DFT results

- CsCuGe$_{2}$ (P4$_{2}$/mmc): DFT-PBEsol (remark: doubtful: it relaxed to a cell whose proportions differ from the given one's by over 8%) formation energy from the elements 0.51 eV/atom
- BaHfRuAs$_{2}$ (I-4m2): SevenNet-0 (machine-learned potential) volume per atom 23.6 Å3/atom
- TaAu (P4/nmm), +2.4% strain along [100], no Poisson relaxation: EAM (force field) elastic strain energy 6.087 meV atom⁻¹, stress along the uniaxial loading direction (positive for tension) 4.339 GPa
- GeSi$_{2}$ (Imm2): DFT-r2SCAN a-axis length 3.897 Å, lattice parameter b 11.69 Å, c lattice constant 5.510 Å, ρ$_{calc}$ 3.408 g/cm3, mean nearest-neighbor separation 2.371 Å
- TaMo2AlB8 (P6/mmm): DFT-PBEsol elastic constant C$_{33}$ 473.1 GPa, elastic constant C$_{44}$ 92.48 GPa, Hill-averaged Poisson ratio 0.251, polycrystalline longitudinal sound velocity 7.870 km/s, polycrystalline transverse sound velocity 4.535 km/s, θ$_{D}$ from elastic constants 727.9 K
- SrLaZn$_{2}$Si$_{2}$ (P-3m1): DFT-r2SCAN (remark: doubtful: the average over energy may be far from the value at the Fermi level itself, and can even change the other way) DOS within ~0.2 eV of E$_{F}$ 0.368 states/eV per atom
- Mg$_{7}$ZnO$_{8}$ (Cmmm): DFT-r2SCAN a-axis length 5.949 Å, lattice parameter b 11.90 Å, c lattice constant 4.205 Å, ρ$_{calc}$ 4.056 g/cm3, mean nearest-neighbor separation 2.094 Å
- Lu2Pt2Ga (C2/m): HISS calculated bandgap energy 0.00 eV
- delafossite silver aluminium oxide (R-3m), P = 6 GPa: LC-ωPBE calculated bandgap energy 8.45 eV [experiment: AgAlO2 (3-layer polytype, R-3m) at ambient pressure: band gap 3.2 eV (powder, diffuse reflectance)]
- Ni$_{3}$In (P6$_{3}$/mmc), -2.4% uniaxial deformation along [1-100]: AM05+SOC DOS within ~0.2 eV of E$_{F}$ 1.168 states/eV per atom, max. atomic spin moment m$_{s}$ 0.189 μB, maximum absolute m$_{orb}$ over all atomic sites 0.015 μB
- Y3Cu2Ag (P4/mmm): DFT-HSE06 DOS within ~0.2 eV of E$_{F}$ 0.499 states/eV per atom
- CdFe2SiP (I4mm): DFT-r2SCAN ρ$_{calc}$ 6.947 g/cm3, mean nearest-neighbor separation 2.359 Å, a-axis length 3.882 Å, c lattice constant 8.982 Å, mean distance between the cadmium site and the 22 closest atoms 3.172 Å
- Ca$_{2}$FeO$_{3}$ (P-3m1): DFT-PBEsol volume per atom 11.9 Å3/atom
- LaHBr$_{2}$ (P6$_{3}$/mmc): r2SCAN+D3(BJ) formation energy from the elements -1.99 eV/atom
- Ge$_{6}$SiC (R3m): DFT-HSE06 DOS within ~0.2 eV of E$_{F}$ 0.056 states/eV per atom
- Cu$_{2}$HfSe$_{3}$ (P2$_{1}$/m): DFT-r2SCAN hole effective mass (harmonic mean over directions) 0.414 m0